DFT results

compound; space group; system; theory; result; experimental value
tetragonal TaNbAl6; P4/mmm, tetragonal; (001) in-plane biaxial strain of +1%; MACE-MPA-0 (machine-learned potential); "energy relative to the unstrained cell 3.576 meV/atom; mean in-plane stress, positive in tension 3.646 GPa"; -
TiSiTe2; Pmm2; at 1.5 GPa; rev-vdW-DF2; density of states at the Fermi level 0.526 states/eV per atom; -
orthorhombic CdSeO4; Cmcm, orthorhombic; -; PET-OMat-S (machine-learned potential); volume 15.3 Å³/atom; -
tetragonal Fe2PtNi9; P4/mmm, tetragonal; +3% biaxial (001) strain at constant perpendicular cell length; vdW-DF-C09; "density of states within about 0.4 eV of the Fermi level 1.105 states/eV per atom; spin polarisation near the Fermi level -53.44 %; largest spin moment on one atom 2.808 μB"; -
defect chalcopyrite HgGa2Se4; -; -; PBE; bulk modulus 31 GPa; bulk modulus = 39 GPa (powder, high-pressure XRD to 13.2 GPa in methanol-ethanol)
orthorhombic WVO4; Cmmm, orthorhombic; -; WC; volume 10.5 Å³/atom; -
monoclinic Na4FeO3; Cc, monoclinic; uniaxial [001] strain of +1%; PET-OMat-S (machine-learned potential); volume 15.6 Å³/atom; unstrained Na4FeO3 (Cc): volume = 14.99 Å³/atom (diffraction)
B1 CaTe; -; -; PBE; calculated smallest direct gap 2.557 eV; -